Calculated properties

- wurtzite ZnS (P63mc): PBEsol computed band-gap energy 2.2 eV [observed: band gap 3.91 eV (2H, 2 K, gap at Gamma)]
- LiAgF<sub>2</sub> (I-42d, tetragonal): PBE0@PBE computed band-gap energy 4.0 eV
- GeSiO<sub>4</sub>(100) surface (P-42<sub>1</sub>m, tetragonal), slab thickness = 8.6 Å: HSE06@PBE computed band-gap energy 4.9 eV
- 2H-WS2 (P63/mmc), sheet, 3 layers: HSE06@PBE computed band-gap energy 1.7 eV [observed: WS2 (P63/mmc): optical gap 1.98 eV (nanostructure, 1 layer, room-temperature photoluminescence)]
- Sr<sub>5</sub>Al<sub>9</sub> (R-3m, rhombohedral): PBEsol computed band-gap energy 0.0 eV
- W<sub>2</sub>Mo<sub>2</sub>S<sub>5</sub>Te<sub>3</sub> (Cm, monoclinic): PBE computed band-gap energy 1.0 eV
- SnSb<sub>2</sub>S<sub>2</sub>Te<sub>2</sub> (R3m, rhombohedral), sheet, 2L: LDA computed band-gap energy 0.2 eV
- MgCdHgZnTe4 (C2): HSE06@PBE computed band-gap energy 1.4 eV
- HfSnSe2S2 (Cm): HSE06 computed band-gap energy 1.4 eV
- Ge4TeS3 (R3m): HSE06 (remark: doubtful) computed band-gap energy 1.4 eV
- NbO (niobium monoxide), (110) film, with a thickness of about 8 Å: optB88-vdW computed band-gap energy 0.0 eV
- Nb<sub>6</sub>AlIr (Pm-3, cubic): PW91 computed band-gap energy 0.0 eV
- CuPt-ordered Ga<sub>2</sub>PAs(11-20) surface (R3m, rhombohedral), slab thickness = 5.9 Å: PBE0@PBE computed band-gap energy 1.5 eV [observed: bulk Ga2PAs (alloy, F-43m): band gap 2.0 eV (300 K)]
- Li<sub>4</sub>NH (lithium nitride hydride) (I4<sub>1</sub>/a, tetragonal), (110) surface plane, slab thickness = 8.5 Å: HSE06@PBE computed band-gap energy 2.9 eV
- SiGe<sub>2</sub>N<sub>4</sub>(010) surface (P2<sub>1</sub>/m, monoclinic), slab thickness = 4.5 Å: PBE0@PBE computed band-gap energy 2.4 eV
- B3 magnesia(110) surface, slab thickness = 9.6 Å: HSE06@PBE computed band-gap energy 4.6 eV [observed: bulk MgO (rock salt, Fm-3m): band gap 7.83 eV]